K6ZnTe4 (space group P63mc); GGA-PBE; static dielectric constant 8
rock-salt BaS (space group Fm-3m), -1% uniaxial strain along [001]; GGA-PBEsol; static dielectric constant 14; vs observed: unstrained BaS (Fm-3m): static permittivity = 11.3
4H-SiC, +2.4% (0001) biaxial strain; GGA-PBE; static dielectric constant 11; vs observed: unstrained SiC (4H, P63mc): static permittivity = 10.2
HfSiC2 (space group R3m, No. 160); GGA-PBEsol (remark: doubtful); static dielectric constant 17
tetragonal Sr2ZnMoO6; GGA-PBEsol; static dielectric constant 35
HfSi2O6 (space group C2, No. 5); GGA-PBE; static dielectric constant 5
YBi2O4Cl (space group P4/mmm, No. 123), +2.25% strain applied along the [001] axis; GGA-PBE; static dielectric constant 33
LiSbO3 (space group R-3), on the lattice of LiBiO3; GGA-PBEsol; static dielectric constant 14
Al2O3 (space group Pnnm, No. 58); GGA-PBE; static dielectric constant 7; vs observed: Al2O3 (R-3c): static permittivity = 9.7 (at 10 GHz, substrate)
YScGaN3 (space group P3m1, No. 156); r2SCAN+D3(BJ); static dielectric constant 47
rock-salt AgCl (space group Fm-3m), +2% biaxial strain in the (001) plane; PBE+D3(BJ); static dielectric constant 14; vs observed: unstrained AgCl (cerargyrite, Fm-3m): static permittivity = 12.3
rock salt MgTe; GGA-PBEsol; static dielectric constant 22; vs observed: MgTe (β, wurtzite, P63mc): static permittivity = 6.1
MgS (space group P6_3mc, No. 186), -1.5% (11-20) biaxial strain; GGA-PBEsol; static dielectric constant 7; vs observed: unstrained MgS (rock salt, Fm-3m): static permittivity = 11
γ-Si3N4; GGA-PBE; static dielectric constant 13; vs observed: Si3N4 (phase not stated): static permittivity = 7.5 (300 K)
2H-ScCuO2; r2SCAN meta-GGA; static dielectric constant 12
ordered Mg0.5Zn0.5O (space group P3m1, No. 156); DFT-LDA; static dielectric constant 7
rock salt RbBr, +3% (110) biaxial strain; GGA-PBEsol; static dielectric constant 6; vs observed: unstrained RbBr (NaCl type, Fm-3m): static permittivity = 4.86
ordered Hf0.5Ti0.5O2 (space group Pmc2_1, No. 26); GGA-PBEsol (remark: doubtful: two programs disagree under PBEsol); static dielectric constant 16; vs observed: Hf0.5Ti0.5O2 (alloy, Pbcn): static permittivity = 33 (293 K, dielectric measurement at 1 kHz)
ordered Si0.5Ge0.5 (space group P-6m2, No. 187), -0.8% (0001) biaxial strain; r2SCAN meta-GGA (remark: doubtful); static dielectric constant 13
ThO2 (space group I4_1/amd, No. 141); r2SCAN meta-GGA; static dielectric constant 13; vs observed: ThO2 (phase not stated): static permittivity = 18.9 (298 K, at 0.3 MHz)
wurtzite ZnSe (space group P6_3mc, No. 186); GGA-PBEsol (remark: doubtful); static dielectric constant 10; vs observed: ZnSe (F-43m): static permittivity = 9.1 (clamped)
ScCu2GaO4 (space group P-3m1, No. 164), external pressure of 3 GPa; GGA-PBEsol; static dielectric constant 12
BaH2 (space group Pnma), +2.4% uniaxial strain along [100]; GGA-PBEsol; static dielectric constant 11
Ba2ZrTiO6 (space group I4mm), on the lattice of Pb2ZrTiO6; DFT-LDA; static dielectric constant 133
ordered Sn0.5Ge0.5O2 (space group Cmmm, No. 65); GGA-PBEsol (remark: doubtful); static dielectric constant 14
Y2O3 (space group R-3c, No. 167), -1.5% (0001) biaxial strain; GGA-PBE; static dielectric constant 16; vs observed: unstrained Y2O3 (Ia-3): static permittivity = 15 (approximate value)
zinc blende AlAs, +3% strain applied along the [001] axis; PBE+D3(BJ); static dielectric constant 11; vs observed: unstrained AlAs (F-43m): static permittivity = 10.06 (300 K)
Li3TaO4 (space group Pmn21); r2SCAN meta-GGA; static dielectric constant 6
NaSnP (space group P6_3mc, No. 186), +3% (10-10) biaxial strain; r2SCAN meta-GGA; static dielectric constant 15
MgCl2 (space group P42/mnm); GGA-PBE; static dielectric constant 9
LiF (space group Fm-3m), +1.6% uniaxial strain along [001]; DFT-LDA; static dielectric constant 8; vs observed: unstrained LiF (NaCl structure, Fm-3m): static permittivity = 9.3 (single crystal, 298 K)
wurtzite AlP, +2% (0001) biaxial strain; GGA-PBEsol; static dielectric constant 11; vs observed: unstrained AlP (zincblende, F-43m): static permittivity = 9.8 (298 K)